Measurements on Co2Si (Pnma) find a volume of 10.89 Å³/atom (diffraction). Co2Si in P63/mmc was studied in GGA-PBEsol, where its volume equals 10 Å³/atom.

Within GGA-PBEsol, Ba2TiZrO6 in P4/mmm (+1% uniaxial strain parallel to [100]) (remark: doubtful) is found to have a hole mass (harmonic mean over directions) of 1.281 m_e.

Within MACE-MPA-0 (machine-learned potential), CuAu-I-type Ga2SbAs (ε_biax = +1.6% in the (110) plane) is found to have an energy relative to the unstrained cell of 2.921 meV/atom and a mean in-plane stress, positive in tension of 1.072 GPa.

BAl3N2P2 in Pm was studied in GGA-PBE, where its bulk modulus equals 136 GPa.

Nb2AsP in Cm was studied in GGA-PBE, where its density of states within about 0.4 eV of the Fermi level equals 0.269 states/eV per atom.

SbVSe4 in P-6m2 was studied in LDA, where its net magnetic moment equals 0.1 μB/atom.

Within PET-OMat-S (machine-learned potential), Ti2RuAl in P4/mmm is found to have a volume of 15 Å³/atom.

Within r2SCAN0, Ce3ZrO8 in C2/c is found to have a calculated smallest direct gap of 4.723 eV.

AuCuIn2 in P-3m1 was studied in PET-OMat-S (machine-learned potential), where its volume equals 21 Å³/atom.

Within rSCAN, a 2D sheet of HfSSe (remark: doubtful) is found to have an ionization energy of 6.2 eV.

Cu2H2OS in Pm (ε_biax = -1.6% in the (001) plane) was studied in GGA-PBE, where its energy relative to the unstrained cell equals 1.154 meV/atom and its mean in-plane stress, positive in tension equals -0.863 GPa.

Within revPBE, Lu2Co3Si5 in Ibam is found to have a net magnetic moment of 0.0 μB/atom.

AgAlMn2O6 in P4/mmm was studied in GGA-PBEsol (remark: doubtful), where its density of states within about 0.2 eV of the Fermi level equals 0.192 states/eV per atom and its spin polarisation near the Fermi level equals 98.05 %.

Within GGA-PBEsol, In2Ga2AlAs5 in R3m (+3% biaxial strain in the (0001) plane) (remark: doubtful: the gap is so narrow that the bands may be crossed or inverted) is found to have a calculated band gap of 0.1 eV.

K2SnBrClI4 in I4mm was studied in r²SCAN (remark: doubtful), where its hole mass (harmonic mean over directions) equals 0.860 m_e.

TaV2N3 in Cm was studied in r²SCAN, where its formation energy equals -1.3 eV/atom.

Within r2SCAN+D3(BJ), trisulfur dichloride in P21/c (remark: doubtful) is found to have a hole mass (harmonic mean over directions) of 1.525 m_e.

Experiment gives ZnS (F-43m) at ambient pressure a volume of 20.51 Å³/atom (diffraction). sphalerite (zinc sulfide) (at a pressure of 1.5 GPa) was studied in Stillinger-Weber (force field), where its volume equals 19 Å³/atom.

InHF2 in P4/mmm (+3% (001) biaxial strain, out-of-plane dimension fixed) was studied in GW (G0W0 from PBE), where its calculated band gap equals 2.8 eV.

Tl2DyCuCl6 in Fm-3m was studied in SevenNet-l3i5 (machine-learned potential) (remark: without LO-TO splitting), where its highest zone-center phonon frequency equals 294 cm-1.

ZrTiV2N4 in P2/m (+2.4% biaxial strain in the (001) plane) was studied in GGA-PBEsol (remark: doubtful), where its density of states within about 0.2 eV of the Fermi level equals 0.572 states/eV per atom.

Within GGA-PBEsol, IrPt2Ni5Si8 in Pm (ε_biax = +2.4% in the (001) plane) is found to have a volume of 13 Å³/atom.

Si4GeSn3 in P2 (+2% uniaxial strain parallel to [010]) was studied in GFN1-xTB (tight binding), where its volume equals 25 Å³/atom.

Within GGA-PBE, Si5C3 in Cm (ε_biax = -2.4% in the (001) plane) is found to have a calculated band gap of 0.0 eV.

Within r2SCAN+rVV10, LaYCr2O6 in R3 (remark: doubtful: it includes the strain energy of another functional's geometry) is found to have a formation energy of -3.2 eV/atom.

Experimentally, unstrained ZrSiO4 (phase not stated) has a band gap of 6.5 eV (approximate). Within HSEsol, zirconium silicate in P21 (in the unit cell of GeSiO4) is found to have a calculated band gap of 6.6 eV.

Within LAK, Ta2Cr2TiC5 in I4/mmm (on the lattice of Ta2W2TiC5) is found to have a net magnetic moment of 0.5 μB/atom.

Within rVV10, ScFeBC in P4mm (remark: doubtful: it includes the strain energy of another functional's geometry) is found to have a formation energy of -0.2 eV/atom.

K2CoNiF6 in P4/mmm was studied in CHGNet 0.3.0 (machine-learned potential), where its volume equals 14 Å³/atom.

As measured, CuRh2S4 (Fd-3m) has a band gap of 0 eV (a metal, no gap). Within GGA-PBE, spinel CuRh2S4 in Fd-3m is found to have a calculated band gap of 0.0 eV.

Within r²SCAN, Ag2AuBi in F-43m is found to have a density of states within about 0.2 eV of the Fermi level of 0.474 states/eV per atom and a mean Fermi velocity of 6.518 10⁵ m/s.

Cs3Mn2O2F7 in C2/c was studied in PBE+U, where its largest spin moment on one atom equals 2.830 μB.